First-principles data

compound	symmetry	system	theory	remark	VBM depth below vacuum [eV]	observed
BP	-	(110)-oriented film, ~8 Å thick, outermost P replaced by N	PBE+D3	-	5.01	-
KI	-	(001)-oriented film, ~10 Å thick, outermost K replaced by Na	r2SCAN+D4	-	6.41	-
ordered In$_{0.2}$Ga$_{0.8}$P$_{0.6}$As$_{0.4}$	Cm, no. 8	(010) surface plane, film thickness 7.9 Å	PBEsol	-	5.14	-
wurtzite AlN	P63mc	(10-10) surface, 5.4 Å film	HSE06@PBE	-	6.57	AlN (P63mc): ionisation energy = 9.5 eV (air-exposed epitaxial film, unchanged after sputter and anneal, synchrotron ARUPS)
InGaS$_{3}$	R3c, no. 161	(11$\bar{2}$0) surface plane, film thickness 12.7 Å	WC	doubtful: the cells may differ in a second way, such as a distortion that only some of them made, so their differences needn't come from the stated change	6.61	-
ordered In$_{0.75}$Ga$_{0.25}$Se$_{0.75}$S$_{0.25}$	-	2D form	PBEsol	doubtful	6.11	-
CuPt-ordered In$_{0.5}$Ga$_{0.5}$Sb	-	(11$\bar{2}$0) surface plane, film thickness 6.8 Å	r2SCAN	-	4.82	-
Ge$_{2}$Sb$_{2}$Te$_{5}$	Cm, no. 8	(010) surface plane, film thickness 6.0 Å	PBEsol	-	4.37	-
ordered Sb$_{2}$S$_{0.5}$Se$_{1.5}$Te	Cm, no. 8	2D form, 2 monolayers	rev-vdW-DF2	doubtful	5.86	-
2H-WTe$_{2}$	-	2D form, 3 monolayers	MS2	-	4.74	-
wurtzite AlAs	P63mc	(10-10) surface, 10.4 Å film	r2SCAN+D4	-	5.63	AlAs (F-43m): ionisation energy = 6 eV
AlSb	F$\bar{4}$3m, no. 216	(110) surface plane, film thickness 4.4 Å	HSE06@PBE	-	5.51	ionisation energy = 5.22 eV ((110) face)
CdCl2	P-4m2	sheet, 3 layers	LDA	-	7.59	-
α-PbO	P4/nmm	sheet, 2 layers	rev-vdW-DF2	-	4.52	-
rock-salt ScN	-	(110) surface plane, film thickness 9.5 Å	LDA	-	3.28	-
BaSr$_{2}$O$_{3}$	P$\bar{3}$m1, no. 164	(10$\bar{1}$0) surface plane, film thickness 12.8 Å	HSE06@PBE	-	3.72	-
InAl$_{2}$P$_{3}$	I$\bar{4}$m2, no. 119	(100) surface plane, film thickness 7.9 Å	rVV10	-	5.60	-
2H-SnS2	P-3m1	sheet, 2 layers	PBE+D3(BJ)	-	6.73	SnS2 (P-3m1): ionisation energy = 6.54 eV
GeTiO3	R-3	sheet, 1 layer	r2SCAN+rVV10	-	6.09	-
ordered Hf$_{0.5}$Zr$_{0.5}$O$_{2}$	I4$_{1}$/a, no. 88	(110) surface plane, film thickness 7.1 Å	WC	-	5.77	-
ZrSSe	R3m	sheet, 2 layers	LDA	doubtful	6.28	-
zinc-blende InSb	F-43m	(110) surface, 13.8 Å film	PBEsol	-	4.53	ionisation energy = 4.84 eV (single crystal, (110) face, 1x1 surface)
ordered Si$_{0.5}$Sn$_{0.5}$	Imm2, no. 44	(010) surface plane, H-terminated 8.4 Å slab	PBE+D3	-	4.03	-
BaCa2Sb2	P-3m1	(11-20) surface, 7.6 Å film	PBEsol	-	3.35	-